Task: estimate the PBEsol result for Ta$_4$V(010) surface (Fmmm) (film 9.2 angstroms in thickness).
Answer: E$_{vac}$ − E$_F$ 4.87 eV

Task: estimate the PBE result for the (010) surface of InGa3As4 (Cm) (6.2 Å film).
Answer: E$_{surf}$ 0.46 J/m²

Task: estimate the PBE result for a tin-for-gallium substitution (SnGa) (next to 4 P) in InGaPSb (P3m1) (Sn doping level: 12.5%).
Answer: cell parameter a 4.330 Å, c-axis lattice parameter 14.13 Å, average distance from the dopant site to its 4 nearest neighbors 2.704 Å and relative change in volume per atom 1.643 %

Task: estimate the LDA result for the (110) surface of MnCo2Ni (Pmm2) (8.2 Å film).
Answer: E$_{vac}$ − E$_F$ 5.07 eV

Task: estimate the HSE03 result for magnesium tin nitride (R3m).
Answer: theoretical widest band gap in the vicinity of the Fermi level 0.667 eV and theoretical E$_{gap}$ (HOMO-LUMO) 0.667 eV
Experimentally, MgSnN2 (alloy, Fm-3m) has a band gap of 2.3 eV.

Task: estimate the r²SCAN result for InGaAl2P4 (Pm).
Answer: mean bond length at the In site for 4-fold coordination 2.530 Å

Q: What does PBE+D3(BJ) give for an atomically thin sheet of vanadyl arsenate (P$\bar{1}$) (thickness of 2 layers)?
A: The theoretical direct band gap is 1.409 eV.

Task: estimate the HSE06 result for InScO$_3$(11$\bar{2}$0) surface (R3c) (film 10.9 angstroms in thickness).
Answer: ionization potential (IP) 7.51 eV

Task: estimate the r²SCAN result for CdHgZnTe$_3$ (P1).
Answer: theoretical widest band gap in the vicinity of the Fermi level 0.819 eV and theoretical E$_{gap}$ (HOMO-LUMO) 0.819 eV

Task: estimate the r2SCAN+rVV10 result for scandium oxide (R$\bar{3}$c).
Answer: ΔE$_f$ -3.89 eV atom⁻¹
Experimentally, Sc2O3 (Ia-3) has a formation enthalpy of -1906.7 kJ/mol (298 K).

Q: What does SevenNet-l3i5 (machine-learned potential) give for La$_3$LuZr$_4$O$_{14}$ (R$\bar{3}$m) (remark: doubtful: the cell and its end members may not have kept one structure)?
A: The mixing enthalpy with respect to Fd$\bar{3}$m La$_2$Zr$_2$O$_7$ and Fd$\bar{3}$m Lu$_2$Zr$_2$O$_7$ is 5.630 meV atom⁻¹.

Task: estimate the PBEsol result for a neutral Mg-on-Cd antisite (site 2 of 2) in MgCd2ZnO4 (R3m) (32-atom cell, from the pure elements).
Answer: defect formation energy -3.42 eV